First-principles data

vdW-DF3-opt2 run on hcp CrH finished: bulk modulus B_0 = 258 GPa; vs experiment: bulk modulus 248 GPa (298 K, DAC XRD compression)
PBE run on aragonite-type SrCO3 finished: bulk modulus B_0 = 57 GPa; vs experiment: bulk modulus 59 GPa (strontianite (aragonite type), single crystal, 298 K, adiabatic, aggregate from single-crystal stiffnesses, Brillouin spectroscopy)
SCAN, Reuss's bound, as under hydrostatic pressure run on Mn3Sn (#194) finished: bulk modulus B_0 = 41 GPa; vs experiment: bulk modulus 64.5 GPa (hexagonal kagome, antiferromagnetic, single crystal, 300 K, resonant ultrasound spectroscopy)
revPBE+D3 run on chalcopyrite CdGeAs2 finished: bulk modulus B_0 = 61 GPa; vs experiment: bulk modulus 69.9 GPa (from the measured elastic constants of Hailing et al. 1982)
rev-vdW-DF2 run on monoclinic Cu2GeS3 (#9) finished: bulk modulus B_0 = 76 GPa
BLYP run on zinc-blende CdTe finished: bulk modulus B_0 = 29 GPa; vs experiment: bulk modulus 42.4 GPa (zincblende)
r2SCAN run on ErVO4 (#141) finished: bulk modulus B_0 = 150 GPa; vs experiment: bulk modulus 134 GPa (single crystal, single-crystal XRD in helium)
B3LYP run on NdPO4 (#14) finished: bulk modulus B_0 = 116 GPa; vs experiment: bulk modulus 127 GPa (polycrystal)
PBE, Reuss's bound, as under hydrostatic pressure run on CeVO4 (#141) finished: bulk modulus B_0 = 94 GPa; vs experiment: bulk modulus 125 GPa (zircon, powder, 300 K, high-pressure synchrotron XRD)
vdW-DF2 run on B2 TiNi (Pm-3m) finished: bulk modulus B_0 = 141 GPa; vs experiment: bulk modulus 140 GPa (B2)
vdW-DF3-opt2 run on Cr2AlC MAX phase (#194) finished: bulk modulus B_0 = 183 GPa; vs experiment: bulk modulus 165 GPa (MAX phase)
revPBE run on TmPO4 (I41/amd) finished: bulk modulus B_0 = 129 GPa; vs experiment: bulk modulus 144 GPa (zircon, 300 K, high-pressure XRD)
r2SCAN+D3, Reuss's bound, as under hydrostatic pressure run on hexagonal GaS finished: bulk modulus B_0 = 29 GPa; vs experiment: bulk modulus 37 GPa
RPBE run on NaBrO3 (#198) finished: bulk modulus B_0 = 17 GPa; vs experiment: bulk modulus 29.71 GPa (cubic, single crystal, 300 K, Hill average of single-crystal constants, adiabatic, ultrasonic pulse)
r2SCAN+rVV10 run on RTP (RbTiO(PO4)) finished: bulk modulus B_0 = 93 GPa
vdW-DF2, Reuss's bound, as under hydrostatic pressure run on A-La2O3 finished: bulk modulus B_0 = 103 GPa; vs experiment: bulk modulus 113 GPa (A-type hexagonal)
vdW-DF2 run on BaMnF4 (#36) finished: bulk modulus B_0 = 52 GPa
rev-vdW-DF2 run on epsilon-FeSi (#198) finished: bulk modulus B_0 = 220 GPa; vs experiment: bulk modulus 176 GPa (B20, single crystal, single-crystal X-ray diffraction)
AM05 run on fluorite-type SrCl2 (Fm-3m) finished: bulk modulus B_0 = 34 GPa; vs experiment: bulk modulus 36.2 GPa
revPBE run on zircon-type HoVO4 finished: bulk modulus B_0 = 121 GPa; vs experiment: bulk modulus 143 GPa (powder, high-pressure X-ray diffraction in argon)
optB86b-vdW run on fluorite UO2 finished: bulk modulus B_0 = 212 GPa; vs experiment: bulk modulus 207 GPa (energy-dispersive high-pressure XRD)
optB88-vdW run on sinoite (Si2ON2) finished: bulk modulus B_0 = 118 GPa
BEEF-vdW run on α-Al2O3 finished: bulk modulus B_0 = 231 GPa; vs experiment: bulk modulus 255 GPa
BEEF-vdW run on Nb4AlC3 MAX phase finished: bulk modulus B_0 = 215 GPa